We ran HISS on Mg2RuCu (P4/mmm) (+3% biaxial strain parallel to (110)) and found that its calculated energy gap is 0.00 eV. We ran HSEsol on RbKOsO2F4 (Cm) and found that its calculated energy gap is 3.14 eV. When Hg5Se4Te (P3m1) (-1.5% [0001] uniaxial strain, lateral dimensions fixed) is calculated with HSE03, the calculated energy gap is 0.00 eV. When ZrIrSi (Pnma) is measured, the band gap is 0 eV (a metal, no gap). When ZrIrSi (P2_1/m) is calculated with HSE06, the calculated energy gap is 0.00 eV.